Computed values

crystal & symmetry & case & observed & functional & remark & result \\
\hline
Pd$_{3}$CuIn$_{2}$ & No. 123 & (110) surface plane, film thickness 9.2 Å & - & rev-vdW-DF2 & - & WF 4.75 eV \\
Zr5InPb3 & P63/mcm & Cd substituting for In, 1 in 4 & - & DFT (r2SCAN) & - & electronic DOS in a window of about ±0.4 eV centered on the Fermi energy 0.656 states/eV per atom \\
NaPt$_{3}$O$_{4}$ & No. 223 & - & - & r2SCAN+D3(BJ)-ATM & - & electronic DOS in a window of about ±0.4 eV centered on the Fermi energy 0.174 states/eV per atom \\
Th2S2SeH2 & - & sheet & - & rev-vdW-DF2+U & - & electron affinity χ 4.64 eV \\
ordered Ga$_{0.5}$Al$_{0.5}$Cl$_{2}$ & No. 14 & point defect S$_{\mathrm{Cl}}$ (site 2 of 4), 1-in-16 replacement & - & r2SCAN+rVV10 & - & a-axis length 7.110 Å; b 9.405 Å; cell length c 11.55 Å; mean shortest interatomic distance from the doping site 2.227 Å; ΔV$_{atom}$/V$_{atom}$ -0.447 % \\
Sr6NbO8 & I4/mmm & S substituting for O (6-fold site), 1 in 16 & - & DFT-PBEsol & - & substitutional energy 3.24 eV \\
Cs$_{2}$Li$_{3}$GaO$_{4}$ & No. 72 & neutral point defect v$_{\mathrm{Li}}$ (site 1 of 2), simulation box of 40 atoms & - & DFT-PBEsol & - & total spin moment m$_{s}$ of the cell 1 μ_B; maximum site-projected spin moment 0.090 μ_B \\
Ta$_{3}$W$_{2}$Mo & No. 123 & - & - & EAM (force field) & - & lowest optical phonon frequency at Γ (imaginary shown as negative) 79.56 cm⁻¹ \\
AgInSeTe & No. 160 & point defect As$_{\mathrm{Te}}$, 1-in-7 replacement & - & SG4 & doubtful: it includes the strain energy of another functional's geometry & substitutional energy 0.66 eV \\
CoNiGe & Pmc21 & - & - & HISS & - & electronic DOS in a window of about ±0.4 eV centered on the Fermi energy 0.378 states/eV per atom \\
Ag$_{3}$AsO$_{4}$ & No. 161 & - & Ag3AsO4 (P-43n): band gap = 1.55 eV (powder, diffuse reflectance) & hybrid DFT (HSE06) & - & computed width of the largest electronic gap close to E$_{F}$ 1.419 eV; computed HOMO-LUMO gap 1.419 eV \\
Pd$_{3}$Sb$_{2}$ & No. 72 & (010) surface plane, film thickness 5.4 Å & - & DFT-PBEsol & - & E$_{surf}$ 0.75 J/m^2 \\
BaPdAg$_{2}$Ga$_{4}$ & No. 166 & (10$\bar{1}$0) surface plane, film thickness 3.8 Å & - & DFT (LDA) & doubtful: it includes the strain energy of another functional's geometry & E$_{surf}$ 1.10 J/m^2 \\
BaAg2SnSe3Te & P1 & Hg substituting for Ag (site 1 of 2), 1 in 8 & - & DFT (LDA) & - & computed HOMO-LUMO gap 0.000 eV \\
La$_{2}$ScZn$_{3}$Ga$_{4}$ & No. 21 & point defect Sn$_{\mathrm{Zn}}$ (4-fold site), 1-in-9 replacement & - & DFT (LDA) & doubtful: it includes the strain energy of another functional's geometry & substitutional energy -0.49 eV \\
KCa2BiO5 & Immm & - & - & r2SCAN+D4 & - & volume 15.3 Å^3/atom \\
LiO8 & P-1 & - & - & r2SCAN+D3(BJ) & - & a-axis length 4.066 Å; b 4.918 Å; cell length c 4.932 Å \\
Mg$_{5}$GaSn & No. 123 & point defect Cd$_{\mathrm{Ga}}$, 1-in-8 replacement & - & AM05 & doubtful: it includes the strain energy of another functional's geometry & substitutional energy 0.35 eV \\
Pd$_{2}$CuIn$_{3}$ & No. 123 & - & - & DFT-PBEsol & - & electronic DOS in a window of about ±0.4 eV centered on the Fermi energy 0.302 states/eV per atom \\
ordered ZrSb$_{0.5}$As$_{0.25}$P$_{0.25}$ & No. 164 & - & - & PET-MAD-S 1.6 (machine-learned potential) & - & lowest optical phonon frequency at Γ (imaginary shown as negative) 92.23 cm⁻¹ \\
RuRhZnSn & No. 216 & (110) surface plane, film thickness 4.4 Å & - & r2SCAN+rVV10 & - & WF 4.76 eV \\
MgTi$_{2}$C & No. 160 & (11$\bar{2}$0) surface plane, film thickness 6.1 Å & - & hybrid DFT (HSE06) & - & WF 3.26 eV \\
AgZn2GaSe4 & Pm & Sn substituting for Ga, 1 in 4 & - & DFT (r2SCAN) & - & substitutional energy 1.20 eV \\
VSi$_{2}$ & No. 70 & - & VSi2 (hexagonal, P6222): density = 4.7 g/cm³ & DFT (r2SCAN) & - & crystal density 4.165 g cm⁻³; average nearest-neighbour interatomic distance 2.475 Å; a-axis length 4.910 Å; b 8.529 Å; cell length c 16.32 Å; mean interatomic distance between silicon and its 8 nearest neighbouring atoms 2.697 Å \\